First-principles data

crystal & symmetry & system & expt. & method & remark & result \\
\hline
GeNiTi half-Heusler & - & +2.4% uniaxial strain parallel to [111] & - & SCAN & - & V/N 14.8 Å³/atom \\
monoclinic Al2C3Zr2 & C2/m, #12 & - & - & r²SCAN & - & V/N 13.0 Å³/atom \\
tetragonal Cd4Fe5Mn & P4/mmm, #123 & - & - & OFR2 & - & calculated band gap 0.00 eV \\
Pt2Au & Fd-3m & - & - & SCAN+rVV10 & - & formation energy from the elements 0.21 eV per atom \\
Ba2CuGe2O7 & P-421m & - & - & PBEsol & - & formation energy from the elements -2.07 eV per atom \\
orthorhombic C13H9NSe & P212121, #19 & - & volume 10.91 Å³/atom (163 K, diffraction) & HSE06+D3(BJ) & - & V/N 10.5 Å³/atom \\
tetragonal Hf2Nb5 & I4/mmm, #139 & - & - & SevenNet-0 (machine-learned potential) & without LO-TO splitting & maximum zone-center phonon frequency (no LO-TO splitting) 155 1/cm \\
RbLiH2Br2Cl2 & C2 & +2.4% uniaxial strain along [010] & - & PBEsol & - & V/N 25.0 Å³/atom \\
trigonal Ge2SSnTe2 & P-3m1, #164 & under 1 GPa pressure & - & r²SCAN & doubtful & density of states N(E) averaged over approximately EF ± 0.2 eV 0.048 states/eV per atom \\
WMoSe4 & P-6m2 & P-6m2 order with 50% unlike pairs & - & rev-vdW-DF2 & - & formation energy from the elements -0.62 eV per atom \\
rhombohedral La2O6SnSr & R-3, #148 & - & - & PBEsol & - & hole effective mass (harmonic mean over directions) 1.186 m0; VRH shear modulus G 47.81 GPa; Hill-averaged Young's modulus 122.8 GPa; elastic tensor component C11 204.5 GPa; elastic tensor component C12 91.78 GPa \\
orthorhombic Hg3Mg2SSeTe3 & C2221, #20 & - & - & PET-OMAD-S+D3(BJ) (machine-learned potential) & - & V/N 29.7 Å³/atom \\
orthorhombic C2H6Cl5TaTe & Cmc21, #36 & - & a = 8.023 Å (single crystal, 100 K, single-crystal X-ray diffraction, on the paper's own axes) & r2SCAN+D3(BJ) & - & unit-cell edge length a 8.104 angstrom; b-axis lattice constant 12.04 angstrom; lattice constant c 10.79 angstrom; crystal density 3.257 g/cc; mean NN distance 1.651 angstrom \\
rhombohedral MoO3Zn & R3c, #161 & - & - & r²SCAN & - & V/N 10.8 Å³/atom \\
hexagonal CGeY2 & P63/mmc, #194 & - & - & SevenNet-l3i5 (machine-learned potential) & without LO-TO splitting & maximum zone-center phonon frequency (no LO-TO splitting) 377 1/cm \\
BaSr2CaSn2Ti2O12 & R3m & - & - & rigid-ion Morse (force field) & - & V/N 12.8 Å³/atom \\
monoclinic Ga2InNSb2 & Cm, #8 & - & - & r2SCAN+D4 & - & calculated band gap 0.00 eV \\
orthorhombic Ni10Se4SiSn & Cmmm, #65 & -2.4% uniaxial strain parallel to [001] & - & N12 & - & calculated band gap 0.00 eV \\
monoclinic Ag2NaRbSe2 & C2/m, #12 & - & - & r2SCAN+D3(BJ)-ATM & - & V/N 32.3 Å³/atom \\
layered perovskite F4K2Mn & - & - & - & r²SCAN & - & net spin moment 0.71 Bohr magnetons per atom \\
tetragonal P2Rh5Y2 & P4/mmm, #123 & - & - & PET-OMat-S (machine-learned potential) & without LO-TO splitting & maximum zone-center phonon frequency (no LO-TO splitting) 387 1/cm \\
orthorhombic Cu2K2STe & Amm2, #38 & lattice fixed to that of Rb2Cu2STe & - & PBEsol & - & hole effective mass (harmonic mean over directions) 0.534 m0 \\
tetragonal Al3Co4Ti & I4/mmm, #139 & under 12 GPa pressure & - & MGGAC & - & calculated band gap 0.00 eV \\
monoclinic Co2CrCuO4 & C2/m, #12 & - & - & PET-OMat-S (machine-learned potential) & - & VRH shear modulus G 47.01 GPa; Hill-averaged Young's modulus 128.2 GPa; VRH Poisson's ratio 0.363; vL (polycrystal) 6.116 km s⁻¹; transverse sound velocity vt of the polycrystalline aggregate 2.833 km s⁻¹; ΘD (elastic) 433.3 K \\